PET-OMAD-S (machine-learned potential) predicts that Nb4CN3 [#123] has a bulk modulus of 305 GPa.
PET-OMAD-S (machine-learned potential) gives MgCdTe2 [P3m1] a bulk modulus of 37 GPa.
DFT-PBE gives CaPb3Se4 (calcium lead selenide) [#221] a bulk modulus of 47 GPa.
DFT-r2SCAN predicts that Ta2RuCu intermetallic [#139] has a bulk modulus of 229 GPa.
PET-OMAD-S (machine-learned potential) predicts that NbRe2 intermetallic [#164] has a bulk modulus of 291 GPa.
DFT-PBEsol gives CuAl3 [Pm-3m] a bulk modulus of 101 GPa.
In experiments on CdS (P63mc) at ambient pressure, the bulk modulus is 59 GPa. DFT-PBEsol gives zinc-blende CdS (at a pressure of 4 GPa) a bulk modulus of 80 GPa.
DFT-PBEsol predicts that YGaN2 (yttrium gallium nitride) [#115] has a bulk modulus of 138 GPa.
In the lab, CdO (monteponite, Fm-3m) at ambient pressure shows a bulk modulus of 148 GPa (298 K, isothermal, K' fixed at 4). DFT-PBEsol gives CdO (cadmium oxide) [#225] (at a pressure of 8 GPa) a bulk modulus of 184 GPa.
PET-OMAD-S (machine-learned potential) gives NiAs-type PtBi a bulk modulus of 110 GPa.
Measurements on PbF2 (Fm-3m) find a bulk modulus of 61.07 GPa (fluorite, 300 K, adiabatic, from single-crystal elastic constants, ultrasonic pulse). DFT-PBEsol predicts that β-PbF2 has a bulk modulus of 77 GPa.
DFT-PBEsol predicts that ordered Sc0.25Ga0.25Al0.5N [#111] (biaxial ε_∥ = +2.4%, (001) plane) has a bulk modulus of 169 GPa.
PET-OMAD-S (machine-learned potential) gives HfRh3 intermetallic [#221] a bulk modulus of 222 GPa.
In the lab, NbVMo (alloy, Im-3m) shows a bulk modulus of 223.1 GPa (from elastic constants measured by in-situ neutron diffraction). DFT-r2SCAN gives NbVMo intermetallic [#107] a bulk modulus of 207 GPa.
Measurements on CoAl (Pm-3m) find a bulk modulus of 162 GPa. DFT-PBE gives B2 CoAl a bulk modulus of 179 GPa.
DFT-PBEsol gives ZrPtGe (zirconium platinum germanide) [#216] a bulk modulus of 157 GPa.
MACE-MPA-0 (machine-learned potential) gives TiAlCu2 [P4mm] a bulk modulus of 127 GPa.
DFT-PBEsol predicts that VZrCSi [P4/mmm] has a bulk modulus of 172 GPa.
MACE-MPA-0 (machine-learned potential) gives ordered PdGe0.5Si0.5 [#25] a bulk modulus of 123 GPa.
DFT-PBEsol gives Mg2AgPdSb2 (magnesium silver palladium antimonide) [#115] a bulk modulus of 77 GPa.
Experiment gives CsI (CsCl type, Pm-3m) a bulk modulus of 12.6 GPa (286 K, adiabatic, from single-crystal constants, ultrasonic pulse). DFT-PBEsol predicts that B1 CsI has a bulk modulus of 10 GPa.
EAM (force field) gives TiTaCo6 intermetallic [#187] a bulk modulus of 186 GPa.
In experiments on MgCu2 (Fd-3m), the bulk modulus is 88 GPa (single crystal, 300 K, adiabatic, from single-crystal elastic constants). DFT-PBEsol predicts that MgCu2 intermetallic [#191] has a bulk modulus of 94 GPa.
SevenNet-l3i5 (machine-learned potential) predicts that HfNbCN [#156] has a bulk modulus of 295 GPa.